formula, space group, system, experiment, functional, remark, calculated band gap [eV]
Sc2GaP, Cmcm, -, -, HSE06, -, 0.00
HfZr₂As₄, I4̄2d, -, -, HSE06, -, 0.00
In₄AuSb₄As, Imm2, -, -, PBEsol, -, 0.00
Zn₃STe₂, P3m1, -, -, AM05+SOC, -, 0.17
Sn₃SSe₅, R3, +3.6% shear strain between [1-100] and [11-20], "unstrained Sn3SSe5 (alloy, P-3m1): optical gap = 1.41 eV (300 K, piezoreflectance)", evGW0@r2SCAN, -, 1.38
SrCuRuGe₂, I4̄m2, -, -, AM05, -, 0.00
Ti₄FeNi, P4/mmm, -, -, HSE12, -, 0.00
Ag₂Ga₅Al, I4/mmm, -, -, HSE12s, -, 0.00
Sr₂CaTe₃, P3̄m1, -, -, M05, -, 3.26
Pb2Fe2OS2F2, I4/mmm, "-3% biaxial strain in the (001) plane, other dimensions held", -, LDA, -, 0.00
AgBTeSe, I2₁2₁2₁, -, -, r2SCAN+rVV10, -, 1.37
PdSe₂Br₆, P1̄, at 1 GPa, -, GW (G0W0 from r2SCAN), -, 2.14
InAlO₃, R3m, -, -, LDA, -, 2.40
GaAl₄As₃Sb₂, R3m, -, -, r2SCAN+SOC, -, 0.76
In5GaAs2Sb4, C2, -, -, HISS, -, 0.55
ZnHgTi2O6, R3, +2.4% uniaxial strain along [0001], -, r2SCAN, -, 2.77
Ba2SrWO6, Fm-3m, -, -, GW (G0W0 from PBEsol), -, 4.34
Mn₃Sn, Fm3̄m, -, "Mn3Sn (P63/mmc): band gap = 0 eV (a metal, no gap)", vdW-DF-cx, not the ground state, 0.00
NaBi₂TaO₆, R3, -1.5% biaxial strain in the (10-10) plane, -, PBEsol, -, 3.04
Rb₄Au₄Se₂TeS, Imm2, -, -, HSE06, -, 2.63
Na₂TlPO₄, I4̄2m, -, -, PBEsol, -, 3.52
Pb4CdS4Se, R3m, -, -, TASK, -, 1.62
MgHg2Zn3Te6, P3m1, -2.4% uniaxial strain along [0001], -, DD-RSH-CAM, -, 1.45
Al₂Cl₂I₃Br, P1, -, -, vdW-DF3-opt1, -, 2.57